{"formula": "CH3F2NOS", "sg": "P-1", "xc": "MACE-MPA-0+D3(BJ) (machine-learned potential)", "remark": "doubtful: it relaxed to a cell whose proportions differ from the given one's by over 8%", "atomic volume [Å3/atom]": 12.3}
{"formula": "Ga4As3N", "sg": "Pm-3m", "xc": "r²SCAN", "remark": "doubtful", "DOS near EF (about ±0.2 eV) [states/eV per atom]": 0.452}
{"formula": "Ti3SnO", "sg": "Pm-3m", "xc": "MS-B86bl", "DOS near EF (about ±0.2 eV) [states/eV per atom]": 0.817, "spin polarisation near the Fermi level [%]": -14.04, "maximum spin magnetic moment on a single atom [Bohr magnetons]": 0.757}
{"formula": "Fe2Ni9As", "sg": "P4/mmm", "case": "under 2.5 GPa", "xc": "optPBE-vdW", "magnetic moment [μ_B/atom]": 0.85}
{"formula": "Sc3Ru4Sb", "sg": "R-3m", "xc": "r²SCAN", "calculated energy band gap [eV]": 0.00}
{"formula": "schneiderhöhnite (Fe4As5O13)", "xc": "r²SCAN", "remark": "not the ground state", "length of lattice vector a [Å]": 9.009, "b [Å]": 9.090, "c [Å]": 9.148, "density [g/cm3]": 4.507, "average nearest-neighbour interatomic distance [Å]": 1.814, "experiment": "a = 8.924 Å (crystal structure refinement, on the paper's own axes), density 4.3 g/cm³ (schneiderhöhnite)"}
{"formula": "GeS2", "sg": "P3121", "xc": "WC", "direction-averaged hole mass mh (harmonic mean) [m_0]": 0.880, "elastic stiffness constant C11 [GPa]": 33.19, "elastic stiffness constant C12 [GPa]": 28.11, "elastic stiffness constant C13 [GPa]": 7.97, "elastic stiffness constant C33 [GPa]": 98.18}
{"formula": "GdAu6Si2", "sg": "P4/mmm", "xc": "r²SCAN", "magnetic moment [μ_B/atom]": 0.79}